crystal & space group & case & functional & remark & result & expt. \\
\hline
LuPo & P63/mmc & - & DFT (r2SCAN) & - & average DOS within approximately ±0.2 eV of the Fermi level 0.652 states/eV per atom; G_Hill 27.41 GPa; Hill Young's modulus E_H 70.81 GPa; C11 90.30 GPa; C12 38.49 GPa; C13 39.05 GPa & - \\
chalcopyrite CuBSe2 & - & 3 GPa & hybrid DFT (HSE06) & - & a 5.271 Å; cell length c 9.477 Å; density 5.860 g/cm3; mean NN distance 2.139 Å; shortest B–neighbor distance in the first coordination shell 2.060 Å; maximum first-shell bond length around boron 2.060 Å & - \\
Ga2TeSe & P3m1 & - & rev-vdW-DF2 & doubtful: the gap is so narrow that the bands may be crossed or inverted & calculated direct band gap 0.119 eV & GaTe0.5Se0.5 (alloy, monoclinic, C2/m): band gap 1.8 eV (nanostructure, photoluminescence) \\
MgZn2InGaO6 & Pm & under biaxial strain of +1.5% in the (001) plane & mBJ & - & effective mass of electrons 0.38 m_e & - \\
ZrTiTa2V4Ge4 & Pmm2 & - & SOGGA & - & average DOS within approximately ±0.4 eV of the Fermi level 0.531 states/eV per atom & - \\
La2Cr2CSi2 & I4/mmm & 2 GPa & DFT (PBEsol) & - & average DOS within approximately ±0.2 eV of the Fermi level 0.887 states/eV per atom & - \\
Ba2LaTaO6 & P21/c & - & DFT (r2SCAN) & - & volume 16.2 Å³ per atom & - \\
LiAg2 & Fd-3m & - & DFT-LDA & - & calculated band gap 0.00 eV & - \\